Simulation summary

MoSiAs [P4/nmm], on the lattice of NbSiAs by GGA-PBE => density of electronic states g(E) within roughly 0.2 eV on either side of the Fermi level 0.627 states/eV per atom
C2TiV [R-3m, rhombohedral] by GGA-PBE => density of electronic states g(E) within roughly 0.2 eV on either side of the Fermi level 0.424 states/eV per atom, ⟨v_F⟩ 4.044 10⁵ m/s
NiFe [R-3m], -0.8% biaxial strain in the (0001) plane by GGA-PBE => density of electronic states g(E) within roughly 0.2 eV on either side of the Fermi level 0.884 states/eV per atom, ⟨v_F⟩ 3.497 10⁵ m/s, spin polarization near E_F -58.78 %, maximum atom-resolved spin moment 2.507 μ_B, mean in-plane stress (negative in compression) -2.925 GPa [experiment: unstrained NiFe (alloy, Fm-3m): ordered moment 2.6 μB (for Fe, neutron diffuse scattering)]
InMg5 [R32, rhombohedral] by PW91 (remark: doubtful) => density of electronic states g(E) within roughly 0.2 eV on either side of the Fermi level 0.427 states/eV per atom
AlLi2Rh [F-43m, cubic], using the Li2RhGa cell parameters by PW91 => density of electronic states g(E) within roughly 0.2 eV on either side of the Fermi level 0.337 states/eV per atom, ⟨v_F⟩ 7.737 10⁵ m/s
half-Heusler MnPdSb by r2SCAN+rVV10 => density of electronic states g(E) within roughly 0.2 eV on either side of the Fermi level 0.303 states/eV per atom, ⟨v_F⟩ 8.523 10⁵ m/s, spin polarization near E_F 35.48 %, maximum atom-resolved spin moment 4.191 μ_B [experiment: ordered moment 3.95 μB (for Mn, XMCD sum rules)]
L12 Pt3Zn by LDA (remark: doubtful) => density of electronic states g(E) within roughly 0.2 eV on either side of the Fermi level 0.831 states/eV per atom
Al3NbNiRu4Ti [Amm2, orthorhombic] by GGA-PBE => density of electronic states g(E) within roughly 0.2 eV on either side of the Fermi level 0.414 states/eV per atom
MnSnO3 [R3c], -4.5% biaxial strain in the (0001) plane, other dimensions held by GGA-PBEsol (remark: doubtful) => density of electronic states g(E) within roughly 0.2 eV on either side of the Fermi level 0.088 states/eV per atom
rock-salt CHf by rSCAN => density of electronic states g(E) within roughly 0.2 eV on either side of the Fermi level 0.118 states/eV per atom
AsSbSeTe2 [Imm2, orthorhombic] by r²SCAN => density of electronic states g(E) within roughly 0.2 eV on either side of the Fermi level 0.502 states/eV per atom
Si4Ti3Zr [Pm, monoclinic], -0.5% equibiaxial strain in (001) by GGA-PBE => density of electronic states g(E) within roughly 0.2 eV on either side of the Fermi level 0.316 states/eV per atom
Hg2Sb2Te5 [P-3m1, trigonal], -1% equibiaxial strain in (0001) by LDA (remark: doubtful) => density of electronic states g(E) within roughly 0.2 eV on either side of the Fermi level 0.262 states/eV per atom
CsCl-type AgZn by r²SCAN => density of electronic states g(E) within roughly 0.2 eV on either side of the Fermi level 0.235 states/eV per atom, ⟨v_F⟩ 15.23 10⁵ m/s
Ge2HfSi2Zr [C2, monoclinic], -1.5% [001] uniaxial strain by GGA-PBEsol => density of electronic states g(E) within roughly 0.2 eV on either side of the Fermi level 0.308 states/eV per atom, strain-induced change in total energy 3.589 meV atom⁻¹, axial stress under uniaxial loading (tensile positive) -4.479 GPa
L10 NiPt [P4/mmm, tetragonal] by r²SCAN => density of electronic states g(E) within roughly 0.2 eV on either side of the Fermi level 1.083 states/eV per atom, ⟨v_F⟩ 4.114 10⁵ m/s, spin polarization near E_F -64.93 %, maximum atom-resolved spin moment 0.881 μ_B [experiment: Ni0.5Pt0.5 (alloy, Fm-3m): ordered moment 0.28 μB (for Ni, magnetic diffuse neutron scattering)]
Cu3Ni3Sn2 [Pmm2, orthorhombic] by LDA => density of electronic states g(E) within roughly 0.2 eV on either side of the Fermi level 0.513 states/eV per atom
Rh3W [P63/mmc, hexagonal], +2% equibiaxial strain in (0001) by GGA-PBEsol => density of electronic states g(E) within roughly 0.2 eV on either side of the Fermi level 0.743 states/eV per atom
L12 Pd3Fe [Pm-3m], +2.4% biaxial strain in the (001) plane by GGA-PBE => density of electronic states g(E) within roughly 0.2 eV on either side of the Fermi level 0.933 states/eV per atom, ⟨v_F⟩ 2.963 10⁵ m/s, spin polarization near E_F -49.36 %, maximum atom-resolved spin moment 3.305 μ_B, strain-induced change in total energy 9.002 meV atom⁻¹, mean in-plane stress (negative in compression) 3.759 GPa [experiment: unstrained Pd3Fe (Cu3Au type, Pm-3m): ordered moment 2.73 μB (for Fe, 300 K, neutron diffraction and magnetization)]
CoNiSi4 [R-3m, rhombohedral] by r²SCAN => density of electronic states g(E) within roughly 0.2 eV on either side of the Fermi level 0.166 states/eV per atom
CuIrNiRu [Pmm2, orthorhombic], -1.5% [100] uniaxial strain by LDA => density of electronic states g(E) within roughly 0.2 eV on either side of the Fermi level 1.005 states/eV per atom, ⟨v_F⟩ 3.026 10⁵ m/s
ClHg2P [P3m1, trigonal] by GGA-PBE => density of electronic states g(E) within roughly 0.2 eV on either side of the Fermi level 0.156 states/eV per atom
B2 AlRu by r2SCAN+SOC => density of electronic states g(E) within roughly 0.2 eV on either side of the Fermi level 0.749 states/eV per atom, ⟨v_F⟩ 5.725 10⁵ m/s
Ge2Si5Sn [P3m1, trigonal], (0001) biaxial strain, ε_∥ = +1.6%, ε_⊥ = 0 by rev-vdW-DF2 => density of electronic states g(E) within roughly 0.2 eV on either side of the Fermi level 0.113 states/eV per atom